First-principles data

We ran DFT-PBEsol on a (001)-oriented surface of TaPt4 in I4/m (film thickness 11.7 Å) and found that its work function Φ is 5.15 eV.

When a (11-20)-oriented surface of TaNbInC in P-6m2 (film thickness 4.7 Å) is calculated with DFT-PBEsol, the surface energy per unit area is 2.46 J/m2.

We ran DFT (r2SCAN) on substitutional silver on the yttrium site in scheelite-type YVO4 in I41/a (1 of 4 replaced) and found that its computed largest eigenvalue gap in the neighborhood of the Fermi level is 2.285 eV and its computed occupied-unoccupied gap is 0.567 eV. When undoped YVO4 (zircon, I41/amd) is measured, the band gap is 3.8 eV (single crystal, optical absorption and reflectance).

We ran PET-MAD-S 1.6 (machine-learned potential) on AuCuSeS3 in P21/m and found that its GH is 22.72 GPa, its Young's modulus E in the Hill approximation is 57.20 GPa, its Poisson's ratio (Voigt–Reuss–Hill average) is 0.259, its speed of sound (longitudinal, polycrystalline) is 3.480 km/s, its polycrystalline transverse sound velocity is 1.985 km/s and its elastic Debye temperature θD is 238.4 K.